Calculated properties

Q: What does DFT (PBEsol) give for cobalt fluoride (space group P42/mnm, #136)?
A: The largest spin moment on one atom is 2.683 μB.
Experimentally, CoF2 (P42/mnm) has an ordered moment of 2.57 μB (rutile, powder, for Co, neutron diffraction).

Q: What does DFT-LDA give for a neutral Zn-on-Ga antisite in spinel ZnGa2O4 (space group Fd-3m) (28-atom cell)?
A: The net spin moment of the cell is 0.910 μB and the largest spin moment on one atom is 0.112 μB.

Task: estimate the DFT (r2SCAN) result for a gold substitutional on nickel in nickel monoaluminide (space group R-3m, #166) (under +1.6% of biaxial strain in the (0001) plane ({111} on the underlying cubic axes), 1 in 16).
Answer: density of states within about 0.4 eV of the Fermi level 0.443 states/eV per atom

Q: What does rev-vdW-DF2 give for Br1 I3 P4 Sn4 (space group Cm, #8)?
A: The mean electron mass is 0.46 electron masses.

Q: What does PET-OMat-S+D3(BJ) (machine-learned potential) give for Hf2 S3 Se3 Sn1 (space group Cm, #8)?
A: The volume is 23.5 Å³ per atom.

Q: What does rev-vdW-DF2 give for Fe1 Mn1 Se2 (space group P-4m2, #115)?
A: The net moment is 0.74 μB per atom.

Task: estimate the MACE-MPA-0 (machine-learned potential) result for a germanium substitutional on indium (site 1 of 4) in Al1 In4 Sb5 (space group Cm, #8) (1 in 12).
Answer: substitution energy 0.85 eV

Task: estimate the DFT (r2SCAN) result for the (11-20) surface of As2 Ga1 In2 P1 (space group P3m1, #156) (6.3 Å film).
Answer: ionization potential 5.32 eV

Task: estimate the DFT (PBE) result for Cl1 Fe1 O3 Sr2 (space group P4/nmm, #129) (remark: doubtful).
Answer: density of states within about 0.4 eV of the Fermi level 0.238 states/eV per atom and spin polarisation near the Fermi level -59.06 %

Q: What does hybrid DFT (HSE06) give for a free-standing 2D crystal of Ge1 S1 Se1 (space group P3m1, #156) (1 layer) (remark: doubtful)?
A: The electron affinity is 5.33 eV.

Q: What does PBE0@PBE give for Cl4 Mg1 Zn1 (space group P-4m2, #115)?
A: The calculated widest gap near the Fermi level is 6.444 eV and the calculated gap between filled and empty levels is 6.444 eV.

Task: estimate the MACE-MPA-0+D3(BJ) (machine-learned potential) result for an aluminum substitutional on tin in a sheet of Br6 Sn1 Zn1 (1 in 4).
Answer: substitution energy -0.85 eV

Q: What does DFT (PBE) give for the (100) surface of Al1 As2 Ga2 Sb1 (space group Pmn21, #31) (8.2 Å film)?
A: The ionization potential is 4.90 eV.

Task: estimate the DFT (PBE) result for the neutral carbon interstitial in gold (27-atom cell) (remark: doubtful: the k-mesh, or the interpolation on it, may be too coarse).
Answer: density of states within about 0.4 eV of the Fermi level 0.314 states/eV per atom

Q: What does DFT (PBEsol) give for the (100) surface of Si2 Ti1 Zr1 (space group Pmn21, #31) (3.7 Å film)?
A: The mean distance to the nearest neighbour is 2.503 Å, the distance between the film's outermost nuclei is 2.086 Å and the shortest distance between two atoms is 2.390 Å.

Q: What does SCAN give for MgAl3B8 (space group P6/mmm) (remark: doubtful)?
A: The density of states within about 0.4 eV of the Fermi level is 0.111 states/eV per atom.